Simulation summary

PBEsol predicts that VTe in Cmcm (-2% biaxial strain in the (001) plane) has an atomic volume of 21 Å³/atom. When unstrained VTe (P63/mmc) is measured, the volume is 20.61 Å³/atom (diffraction).
r2SCAN gives Pb₃HgSe₂Te₂ in Amm2 an atomic volume of 32 Å³/atom.
PET-OMat-S (machine-learned potential) gives intermetallic FeCo₆Pt₇ in C2/m an atomic volume of 14 Å³/atom.
GFN1-xTB (tight binding) predicts that NbSeS in P3m1 has an atomic volume of 16 Å³/atom.
r²SCAN+D3(BJ) predicts that IBr₃ in P1̄ (at 3 GPa) has an atomic volume of 30 Å³/atom.
rVV10 gives bromoform (CHBr₃) in P6₃ (at 1.5 GPa) an atomic volume of 21 Å³/atom.
HSE06 gives BaCa₃Zn₂N₂As₂ in Pm an atomic volume of 22 Å³/atom.
MACE-MPA-0 (machine-learned potential) predicts that intermetallic CoPdNi in Imm2 has an atomic volume of 13 Å³/atom.
PBEsol+D3(BJ)-ATM gives intermetallic VZnGa in P6₃/mmc an atomic volume of 13 Å³/atom.
HSE06 gives intermetallic BaCa₃Ni₆Cu₂ in R3m an atomic volume of 16 Å³/atom.
rVV10 gives Co₃CuSe₄S₄ in C2/m an atomic volume of 18 Å³/atom.
rev-vdW-DF2 predicts that WZrSe₃Te in P3̄m1 has an atomic volume of 24 Å³/atom.
PBEsol gives intermetallic W₃Pb in Pm3̄n (biaxially strained by +1% in the (111) plane) an atomic volume of 17 Å³/atom.
PBEsol gives intermetallic TiIr in P4/mmm (uniaxial strain ε = -0.8% along [001]) an atomic volume of 15 Å³/atom. Measurements on unstrained TiIr (P4/mmm) find a volume of 14.74 Å³/atom (diffraction).
PET-OMat-S (machine-learned potential) predicts that VSi₇C₈ in P3m1 has an atomic volume of 11 Å³/atom.
BLYP predicts that Ba2In2P2O in I4/mmm has an atomic volume of 29 Å³/atom.